Simulation summary

We ran DFT (r2SCAN) on Al2Ga in P-3m1 and found that its density of states within about 0.2 eV of the Fermi level is 0.358 states/eV per atom and its mean Fermi velocity is 14.84 10⁵ m/s.
When Pb2VSr in I4/mmm is calculated with TPSS, the density of states within about 0.2 eV of the Fermi level is 0.909 states/eV per atom.
In the lab, Co0.75Mn0.25 (alloy, Fm-3m) shows an ordered moment of 0.6 μB (for Co, average moment). We ran DFT (PBEsol) on MnCo3 in Pm-3m and found that its density of states within about 0.2 eV of the Fermi level is 1.390 states/eV per atom, its mean Fermi velocity is 2.708 10⁵ m/s, its spin polarisation near the Fermi level is 32.59 % and its largest spin moment on one atom is 2.131 μB.
Measurements on NbC (Fm-3m) find a shear modulus of 167 GPa (average shear modulus), a Young's modulus of 580 GPa, a C11 of 620 GPa (rock salt, single crystal) and a C12 of 200 GPa (rock salt, single crystal). We ran DFT (PBE) on rocksalt NbC in Fm-3m and found that its density of states within about 0.2 eV of the Fermi level is 0.371 states/eV per atom, its mean Fermi velocity is 7.994 10⁵ m/s, its shear modulus (Hill average) is 208.0 GPa, its Young's modulus (Hill average) is 507.4 GPa, its elastic constant C11 is 665.3 GPa and its elastic constant C12 is 120.2 GPa.
We ran rVV10 on AlB2-type Ni2Th and found that its density of states within about 0.2 eV of the Fermi level is 1.188 states/eV per atom and its mean Fermi velocity is 2.776 10⁵ m/s.
When CePtIn in P-62m is calculated with DFT (PBE), the density of states within about 0.2 eV of the Fermi level is 1.323 states/eV per atom.
When VCuLa2O6 in P4/mmm is calculated with DFT (PBEsol), the density of states within about 0.2 eV of the Fermi level is 0.364 states/eV per atom, the spin polarisation near the Fermi level is 53.26 % and the largest spin moment on one atom is 0.635 μB.
When FeAuNi2 in Pmma is calculated with DFT (PBEsol), the density of states within about 0.2 eV of the Fermi level is 0.931 states/eV per atom, the spin polarisation near the Fermi level is -64.35 % and the largest spin moment on one atom is 2.947 μB.
When MoWTi2Si4 in Pmm2 ((001) in-plane biaxial strain of +3%, no out-of-plane cell relaxation) is calculated with DFT (PBE), the density of states within about 0.2 eV of the Fermi level is 0.442 states/eV per atom.
When NbSc2SrO6 in R32 is calculated with DFT (PBE), the density of states within about 0.2 eV of the Fermi level is 0.486 states/eV per atom.
When PtCo3Si4 in R3 is calculated with LDA (VWN), the density of states within about 0.2 eV of the Fermi level is 0.437 states/eV per atom.
When anti-NiAs-type NbN (atoms initially in the NiAs-type arrangement) is calculated with DFT (LDA), the density of states within about 0.2 eV of the Fermi level is 0.308 states/eV per atom and the mean Fermi velocity is 4.033 10⁵ m/s.
When TaBiS2Se2 in P3m1 (pressurized to 4.5 GPa) is calculated with PBE+D3(BJ), the density of states within about 0.2 eV of the Fermi level is 0.669 states/eV per atom.
When Cu2Pt in P-3m1 (fixed PtNi2 cell) is calculated with DFT (r2SCAN), the density of states within about 0.2 eV of the Fermi level is 0.312 states/eV per atom and the mean Fermi velocity is 9.193 10⁵ m/s.
When Cu3Mn in Cmmm (under uniaxial strain of +0.75% in the [010] direction) is calculated with DFT (PBE) (remark: not the ground state), the density of states within about 0.2 eV of the Fermi level is 0.452 states/eV per atom, the mean Fermi velocity is 4.554 10⁵ m/s, the spin polarisation near the Fermi level is -34.97 % and the largest spin moment on one atom is 3.379 μB.
We ran revPBE on AgAu2Co in C2/m (ε = +1.6% along [100], all other strain components zero) and found that its density of states within about 0.2 eV of the Fermi level is 0.935 states/eV per atom, its mean Fermi velocity is 2.946 10⁵ m/s, its spin polarisation near the Fermi level is -69.75 % and its largest spin moment on one atom is 1.820 μB.